Calculated properties

PET-OMat-S (machine-learned potential) gives hexagonal nickel(II) telluride a wavenumber of the lowest-lying optical phonon at the Brillouin zone centre (negative if imaginary) of 97.05 cm⁻¹. PBE predicts that Cd₅HgS₂Se₄ [P3m1] (under biaxial strain of +1.6% in the (0001) plane) has a strain component in the direction normal to (0001) of -1.325 %. GFN1-xTB (tight binding) gives GaB₄N₃As₂ [Cm] (remark: doubtful: it relaxed to a cell whose proportions differ from the given one's by over 8%) a computed band-gap energy of 0.64 eV. rSCAN gives MgMnSc₂ [Pmm2] (at 8 GPa) a computed band-gap energy of 0.00 eV. r2SCAN gives ordered Si₀.₅Ge₀.₅ [P6̄m2] a B0 of 84 GPa. PBEsol predicts that YAgZnP2 [P3m1] has a B0 of 95 GPa. LDA predicts that IrNi2 [I4/mcm] has a computed band-gap energy of 0.00 eV. MACE-MPA-0 (machine-learned potential) predicts that ordered Ge₀.₅₆₂₅Si₀.₄₃₇₅ [P3m1] (under biaxial strain of +1.5% in the (101̄0) plane) has a V/N of 22.5 Å^3/atom. r2SCAN predicts that ordered Sc₀.₅Ga₀.₅N [P3m1] has a computed smallest direct gap of 2.669 eV. HSE06@PBE gives ordered Mg₀.₂₅Zn₀.₇₅O [Pm] (at 6 GPa) a computed band-gap energy of 3.13 eV. When Mg0.25Zn0.75O (alloy, wurtzite, P63mc) is measured, the band gap is 3.8 eV (film, 300 K, optical absorption). PBE gives W₂Co₂CuAl₃ [Pmmm] (at 12 GPa) a computed band-gap energy of 0.00 eV. PBE predicts that MgZn₅O₆ [P31m] (biaxially strained by +2% in the (101̄0) plane, cell otherwise fixed) has a computed smallest direct gap of 1.025 eV. revTPSS predicts that Sb₃B₅As₈ [Pm] (in the unit cell of Al₃B₅As₈) (remark: doubtful) has a N(E) within ~0.4 eV of EF of 0.262 states/eV per atom. PET-OMat-S (machine-learned potential) predicts that ordered GaP₀.₂Sb₀.₈ [R3m] has an elastic modulus C44 of 26.44 GPa, a ν_VRH of 0.244, an estimated Vickers hardness (empirical correlation) of 4.452 GPa, an aggregate compressional wave velocity VP of 4.128 km/s, an isotropic aggregate VS of 2.401 km/s and a ΘD (elastic) of 260.8 K. PBEsol gives NaBa4Sb3O [I4/mcm] (remark: without LO-TO splitting) a maximum zone-center phonon frequency (no LO-TO splitting) of 302 cm⁻¹. PBE+D3 predicts that wurtzite AlP [P63mc] has a computed smallest direct gap of 2.401 eV. Measurements on AlP (F-43m) find a smallest direct gap of 3.56 eV (300 K). optB86b-vdW predicts that Fe₂Co₃Ni₃ [Pmmm] has a total DOS at the Fermi energy of 0.888 states/eV per atom, a spin polarization P close to the Fermi level of -57.68 % and a maximum local spin moment of 2.675 Bohr magnetons. PBE+D2 gives Mn4N [Pm-3m] (remark: doubtful) a computed band-gap energy of 0.00 eV. PBE gives RuGe [P6₃/mmc] (initialized in the NiAs-type phase) a N(E) within ~0.2 eV of EF of 0.613 states/eV per atom and a relative total energy (P213 phase taken as zero) of 150.8 meV atom⁻¹. r2SCAN+rVV10 gives half-Heusler YNiBi (biaxially strained by +3% in the (001) plane, cell otherwise fixed) (remark: without LO-TO splitting) a maximum zone-center phonon frequency (no LO-TO splitting) of 173 cm⁻¹. PBEsol gives Ba₂ZrTiO₆ [P4/mmm] (at 16 GPa) a ΔV/V of -7.651 %. EAM (force field) predicts that Co2NiCu2 [R3m] has a wavenumber of the lowest-lying optical phonon at the Brillouin zone centre (negative if imaginary) of 72.46 cm⁻¹. PBE predicts that HfMgZn₄ [Pmma] has a V/N of 16.6 Å^3/atom. rev-vdW-DF2 predicts that MnNiP₂S₆ [C2] (under biaxial strain of -1.2% in the (001) plane) has a computed band-gap energy of 0.21 eV.